Calculated properties

When MoTaW2N4 (space group P2/m) (at 2.5 GPa) is calculated with DFT-PBE, the volume is 10.3 A^3/atom.

When Sb$_{2}$Sn$_{2}$O$_{7}$ (space group Fd$\bar{3}$m) is calculated with DFT-PBEsol, the ΔH$_{f}$ is -1.43 eV per atom.

When CdZnS2 (space group P3m1) is calculated with DFT-PBE (remark: doubtful), the ε(0) is 10.0.

We ran DFT-r2SCAN on Zr3Al (space group Pm-3n) and found that its DOS within ~0.2 eV of E$_{F}$ is 1.083 states/eV per atom, its Voigt–Reuss–Hill shear modulus is 50.89 GPa, its Young's modulus E in the Hill approximation is 130.7 GPa, its elastic constant C$_{11}$ is 181.4 GPa, its elastic constant C$_{12}$ is 60.43 GPa and its elastic constant C$_{44}$ is 45.32 GPa. In experiments on Zr3Al (L1_2, Pm-3m), the Young's modulus is 135 GPa.

When AlGaN$_{2}$ (space group P3m1) (+2.4% (0001) biaxial strain) is calculated with GLLB-SC, the harmonic mean of the directional hole effective masses is 0.556 m_e.

When GaInN$_{2}$ (space group P3m1) (+1.5% strain along the [1$\bar{1}$00] axis, no transverse cell relaxation) is calculated with GFN1-xTB (tight binding) (remark: without LO-TO splitting), the maximum zone-center phonon frequency (no LO-TO splitting) is 457 cm-1.

We ran DFT-PBEsol on ScFeO$_{3}$ (space group R32) and found that its theoretical density is 4.638 g cm⁻³, its average nearest-neighbour interatomic distance is 1.976 angstrom, its unit cell dimension a is 5.125 angstrom, its lattice parameter c is 14.05 angstrom and its average distance from the Sc site to its 6 nearest neighbors is 2.109 angstrom.

We ran PBE0 on Pb$_{4}$SnSSe$_{4}$ (space group I4mm) ([100] axis strained uniaxially by +1%) and found that its computed energy band gap is 0.88 eV.

We ran DFT-r2SCAN on Mo$_{3}$WC$_{4}$ (space group P6$_{3}$/mmc) (-1.2% (0001) biaxial strain) and found that its DOS within ~0.4 eV of E$_{F}$ is 0.311 states/eV per atom, its E(ε) − E(0) is 6.482 meV atom⁻¹ and its ⟨σ$_{∥}$⟩ (tension positive) is -8.549 GPa.

We ran PBE+U on Pb$_{2}$Mn$_{2}$Cs$_{2}$O$_{7}$ (space group P$\bar{3}$m1) and found that its max. atomic spin moment m$_{s}$ is 3.210 μB.

We ran PET-OMAD-S (machine-learned potential) on GaAlPSb (space group R3m) (remark: without LO-TO splitting) and found that its maximum zone-center phonon frequency (no LO-TO splitting) is 412 cm-1.

We ran DFT-PBEsol on Ga$_{2}$MgAgGe$_{2}$ (space group P3m1) (remark: doubtful: the k-mesh, or the interpolation on it, may be too coarse) and found that its theoretical density is 6.115 g cm⁻³, its average nearest-neighbour interatomic distance is 2.694 angstrom, its unit cell dimension a is 4.352 angstrom, its lattice parameter c is 6.903 angstrom and its average distance from the Ag site to its 14 nearest neighbors is 3.107 angstrom.

When GaSr$_{3}$PO$_{7}$ (space group P6$_{3}$mc) is calculated with MACE-MPA-0 (machine-learned potential), the lowest zone-center optical phonon frequency (negative if imaginary) is -157.2 cm-1.

When Al$_{2}$GaBN$_{4}$ (space group Amm2) is calculated with HSE06@PBE, the computed E$_{g}$^dir is 3.309 eV.

We ran DFT-PBEsol on Ga$_{5}$InN$_{6}$ (space group Cm) and found that its volume is 12.0 A^3/atom.

When monoclinic indium monoselenide is calculated with PET-OMAD-S+D3(BJ) (machine-learned potential), the Voigt–Reuss–Hill shear modulus is 19.69 GPa, the Young's modulus E in the Hill approximation is 52.03 GPa and the Poisson's ratio (Voigt–Reuss–Hill average) is 0.321.

When NbBa$_{2}$AlO$_{6}$ (space group P4/mmm) is calculated with DFT (LDA) (remark: doubtful: it includes the strain energy of another functional's geometry), the ΔH$_{f}$ is -3.29 eV per atom.

We ran PBE+U on RbNa2CrO3 (space group Pnma) and found that its unit cell dimension a is 6.759 angstrom, its unit-cell edge length b is 6.531 angstrom and its lattice parameter c is 10.28 angstrom.

We ran DFT (LDA) on Ta2Nb4C3 (space group C2/m) (C2/m order with 50% unlike pairs) and found that its DOS within ~0.2 eV of E$_{F}$ is 0.387 states/eV per atom.

When Ti$_{2}$SiO$_{6}$ (space group C2) (-3% strain along the [001] axis, no transverse cell relaxation) is calculated with DFT-PBE (remark: doubtful), the harmonic mean of the directional hole effective masses is 2.061 m_e.

When mercuric sulfide (space group P6$_{3}$/mmc) is calculated with MACE-MPA-0 (machine-learned potential), the volume is 22.0 A^3/atom. In experiments on HgS (F-43m), the volume is 25.05 Å³/atom (diffraction).

When CoMnSc (space group Amm2) ((100)-plane biaxial strain: +2%, cell clamped out of plane) is calculated with r²SCAN+rVV10, the magnetic moment is 1.12 μ_B/atom.

We ran DFT-PBE on ScLiS$_{2}$ (space group R$\bar{3}$m) (-1% (0001) biaxial strain) (remark: without LO-TO splitting) and found that its maximum zone-center phonon frequency (no LO-TO splitting) is 374 cm-1.

When VHfO$_{4}$ (space group P$\bar{4}$m2) is calculated with WC, the max. atomic spin moment m$_{s}$ is 0.946 μB.

When PbGeF$_{8}$ (space group C2/m) (with the lattice vectors of SnGeF$_{8}$) is calculated with PBE+D3(BJ), the computed energy band gap is 2.09 eV.

When Au$_{4}$OS (space group P$\bar{4}$3m) is calculated with PBEsol+D3(BJ) (remark: without LO-TO splitting), the maximum zone-center phonon frequency (no LO-TO splitting) is 590 cm-1.

We ran DFT-PBE on hexagonal close-packed nickel and found that its Poisson's ratio (Voigt–Reuss–Hill average) is 0.324, its longitudinal sound speed in the polycrystalline material is 5.788 km/s, its transverse acoustic velocity v$_{T}$ in polycrystalline form is 2.951 km/s and its Debye temperature from elastic constants is 444.0 K. When Ni (Fm-3m) is measured, the Poisson's ratio is 0.31 (polycrystal, 295 K), the longitudinal speed of sound is 5700 m/s (293 K) and the transverse speed of sound is 2990 m/s (polycrystal, unmagnetized). When Ni (face-centered cubic, Fm-3m) is measured, the Debye temperature is 450 K (calorimetric, low-temperature specific heat).

We ran SevenNet-l3i5 (machine-learned potential) on MoV$_{2}$TiN$_{4}$ (space group P3m1) (P3m1 ordering, 4% unlike pairs) and found that its elastic constant C$_{11}$ is 349.6 GPa, its elastic constant C$_{12}$ is 163.1 GPa, its elastic constant C$_{13}$ is 156.0 GPa, its elastic constant C$_{33}$ is 617.2 GPa, its elastic constant C$_{44}$ is -0.40 GPa and its ω$_{max}$(Γ) of the simulation cell is 691.1 cm-1.

When TiSnBa$_{2}$O$_{6}$ (space group Fm$\bar{3}$m) is calculated with DFT-PBE, the theoretical density is 6.477 g cm⁻³, the average nearest-neighbour interatomic distance is 2.187 angstrom, the unit cell dimension a is 8.198 angstrom and the average distance from the Sn site to its 6 nearest neighbors is 2.103 angstrom.

When ErKH$_{2}$ (space group P$\bar{3}$m1) is calculated with PW91, the DOS within ~0.2 eV of E$_{F}$ is 0.643 states/eV per atom, the average Fermi velocity is 1.586 10⁵ m/s, the spin polarization P close to the Fermi level is -63.43 % and the max. atomic spin moment m$_{s}$ is 3.035 μB.

We ran DFT (LDA) on a 2D slab of Cd$_{2}$SSe (remark: doubtful) and found that its E$_{vac}$ − E$_{CBM}$ is 4.97 eV.

We ran PET-OMAD-S (machine-learned potential) on indium disilicate (space group C2/m) and found that its lowest zone-center optical phonon frequency (negative if imaginary) is 105.3 cm-1.